First-principles data

Formula	Space group	Case	Theory	Remark	Result	experiment
BaB2C16	Cmmm	-	r2SCAN, at 300 K with vibrations	-	vibrationally corrected r²SCAN volume at room temperature 13.92 Å³ per atom	-
GdSiBO5	P21/c	-	r²SCAN	-	Λ50 at room temperature (phonon BTE, r2SCAN) 79.3 nm; relative weight of four-phonon processes in the scattering of heat-conducting phonons at room temperature (r2SCAN Boltzmann transport) 3.3 %	-
Cs7Ag4	C2/m	spin-orbit: if heavy	isotropic Eliashberg theory in r2SCAN	relaxed again to a volume 9% larger than its try's	isotropic Eliashberg Tc (r2SCAN, SOC-corrected where applicable) 0.0 K	-
CaPt3O6	C2/m	-	HSE06	-	theoretical bandgap energy 1.74 eV	-
beta-potassium silanide	Pnma	-	HSE06	-	theoretical min. direct gap 3.24 eV	-
lutetium manganite (LuMnO3)	Pnma	-	r2SCAN+U	-	formation energy from the elements -3.00 eV atom⁻¹	-
TiWO4	Cmmm	-	r2SCAN+rVV10	-	D_calc 7.62 g cm⁻³; E_hull (compound itself excluded from the hull) 53 meV/atom; E_coh per atom 6.83 eV atom⁻¹; DOS at EF 0.44 per eV per atom	-
MoPo2	P63/mmc	-	r2SCAN+D4	-	D_calc 10.10 g cm⁻³; E_hull (compound itself excluded from the hull) 68 meV/atom	-
BaTi2O3F4	Fmm2	-	r2SCANh	-	theoretical bandgap energy 4.60 eV	-
Fe3PdN	Pm-3m	-	r²SCAN	-	atomic volume 11.4 Å³ per atom	-
InSbSe3	C2/m	-	HSE06	-	theoretical min. direct gap 1.42 eV	InSbSe3 (Pnma): band gap = 0.92 eV (optical measurement)
Mg6Ni5O12	P31	-	r2SCAN+U	-	bulk elastic modulus 171 GPa	-
yttrium orthoferrite (YFeO3)	P6_3cm	-	r2SCAN+U	-	D_calc 5.11 g cm⁻³; E_hull (compound itself excluded from the hull) 25 meV/atom	YFeO3 (perovskite, Pnma): density = 5.667 g/cm³ (from unit-cell volume)
Ba3La2Ge2Se4	R-3m	-	r2SCAN+rVV10, from the optical spectrum	-	Drude plasma frequency 2.02 eV	-
VMn	Pm-3m	no spin	r²SCAN	-	atomic volume 11.6 Å³ per atom	VMn (Pm-3m): volume = 12.19 Å³/atom (diffraction)
mercury indium selenide (HgIn2Se4)	Fd-3m	-	r2SCAN+rVV10	-	bulk elastic modulus 62 GPa	-
(BF3)(CF4)2(ClO2F)	P1	(201) surface	r2SCAN+rVV10	-	E_surf 0.09 J/m^2	-
Ba10HgPtV6O24	P3	-	r2SCAN+U	-	atomic volume 18.2 Å³ per atom	-
VSbO5	C2/c	-	r2SCAN+rVV10	-	formation energy from the elements -2.02 eV atom⁻¹	-
Ca4Sn4Te7Se	I4mm	-	r2SCAN+rVV10	-	theoretical bandgap energy 0.70 eV	-
MnRh2O4	P2/m	-	r2SCAN+U	-	atomic volume 11.3 Å³ per atom	-
Zr5ReOs4	R-3m	-	r2SCAN, at 300 K with vibrations	-	vibrationally corrected r²SCAN volume at room temperature 17.68 Å³ per atom	-
(114) D022 TaPt3 surface	-	-	r²SCAN	-	work function 4.86 eV	-
Gd5Sc3O12	P1	-	HSE06, on the structure from r2SCAN, of the electrons alone, at long wavelengths	-	optical anisotropy Δn 0.026; RI 1.956	-